Computed values

Task: estimate the DFT (PBEsol) result for a substitutional manganese impurity at the iron site in FeCoB2 in P2_1/m (x_Mn = 25%).
Answer: lattice constant a 3.931 Å, lattice parameter b 3.004 Å, c-axis length 5.198 Å, mean distance between the dopant and its 7 nearest neighbours 2.126 Å and relative change in volume per atom 0.603 %

Q: What does MACE-MPA-0 (machine-learned potential) give for Cu2SSe in P3m1?
A: The atomic volume is 18.7 Å3/atom.

Task: estimate the DFT (PBEsol) result for a neutral Hf-on-Pb antisite in Pb2HfTiO6 in Amm2 (30-atom cell).
Answer: mean radial displacement of the defect's first coordination shell (positive outward) -0.300 Å and largest atomic shift in the host crystal 0.876 Å

Q: What does DFT-LDA give for SnSi11 in R3?
A: The lattice constant a is 6.687 Å and the c-axis length is 19.16 Å.

Task: estimate the SevenNet-l3i5 (machine-learned potential) result for RhPb2 in I4/mcm.
Answer: atomic volume 23.0 Å3/atom
Experiment gives it a volume of 21.64 Å³/atom (diffraction).

Q: What does DFT (PBEsol) give for a thin (10-10)-oriented layer of zinc monoxide (ZnO) (thickness ≈ 11 Å, Ni substituted for the outermost Zn)?
A: The largest atomic spin magnetic moment is 1.457 μ_B.

Task: estimate the DFT (PBEsol) result for a (11-20) slab of nickel monoaluminide (NiAl) in R-3m (film thickness 6.8 Å).
Answer: workfunction 4.41 eV
When NiAl (Pm-3m) is measured, the work function is 4.8 eV (single crystal, (110) face).

Q: What does DFT-LDA give for a Nb2RuPt(110) slab in P4/mmm (film thickness 6.0 Å) (remark: doubtful: it includes the strain energy of another functional's geometry)?
A: The E_surf is 2.90 J m-2.

Task: estimate the WC result for a substitutional bismuth impurity at the sulfur site in sodium lutetium sulfide (NaLuS2) in R-3m (1 out of 14).
Answer: net spin magnetization integrated over the cell 1 μ_B and largest atomic spin magnetic moment 0.482 μ_B

Task: estimate the B3LYP result for C substituting for N (site 2 of 6) in InScN2 in Cm (1 in 18).
Answer: calculated HOMO-LUMO gap 1.866 eV, net spin magnetization integrated over the cell 1 μ_B and largest atomic spin magnetic moment 0.505 μ_B

Task: estimate the HSE06@PBE result for the (110) surface of galena (PbS) in Fm-3m (4.2 Å film).
Answer: E_vac − E_CBM 2.89 eV
In experiments on PbS (Fm-3m), the electron affinity is 4.6 eV (300 K).

Q: What does PBE+D3(BJ) give for a neutral selenium antisite on the titanium site in TiSnS3Se in P3m1 (calculated in a cell of 24 atoms)?
A: The mean radial displacement of the defect's first coordination shell (positive outward) is 0.043 Å and the largest atomic shift in the host crystal is 0.175 Å.

Q: What does PBE0@PBE give for CdBiO2Cl in P2_1/m?
A: The calculated smallest direct gap is 4.915 eV.

Q: What does HSE06@PBE give for Si2GeO6 in C2?
A: The calculated band gap E_g is 6.47 eV.

Q: What does DFT (PBE) give for hexagonal lanthanum oxysulphide in P-3m1?
A: The formation enthalpy is -3.17 eV per atom.
When it is measured, the formation enthalpy is -1724 kJ/mol (powder, average of compiled experimental values).

Task: estimate the r2SCAN meta-GGA result for Fe substituting for In (next to 2 As, 1 P and 1 Sb) in In6SbAs2P3 in P31m (1 in 18).
Answer: net spin magnetization integrated over the cell 5 μ_B and largest atomic spin magnetic moment 3.452 μ_B

Q: What does DFT (PBEsol) give for the (100) surface of Ta5Nb in P2/m (5.7 Å film)?
A: The workfunction is 3.75 eV.

Task: estimate the HSE06@PBE result for a 2D sheet of alpha-germanium(II) selenide (3-layer slab).
Answer: E_vac − E_CBM 3.41 eV
In the lab, GeSe (Pnma) shows an electron affinity of 4.27 eV (ionisation energy less the band gap).

Q: What does PBE+D3(BJ) give for a pyrite-type magnesium ditelluride(111) slab (film thickness 12.3 Å)?
A: The E_vac − E_CBM is 4.84 eV.

Task: estimate the PBE+D3 result for a neutral lithium interstitial in germanium disulphide-II (Ge-rich case, periodic cell with 30 atoms) (remark: doubtful: it includes the strain energy of another functional's geometry).
Answer: E_form -0.82 eV

Q: What does PBE+D3(BJ) give for a sheet of Hf2Se3S in Cm (1 layer)?
A: The E_vac − E_VBM is 5.58 eV.

Task: estimate the DFT (PBEsol) result for LiIrGa2 in I4/mmm (under +1.5% of biaxial strain in the (001) plane).
Answer: lattice constant a 4.330 Å and c-axis length 5.888 Å

Q: What does DFT (PBE) give for HfGeSi2O8 in I-4m2?
A: The formation enthalpy is -2.43 eV per atom.

Q: What does r²SCAN+D3(BJ) give for a 2D sheet of 2H β-gallium monoselenide (3-layer slab)?
A: The E_vac − E_CBM is 3.70 eV.
In experiments on GaSe (phase not stated), the electron affinity is 3.35 eV.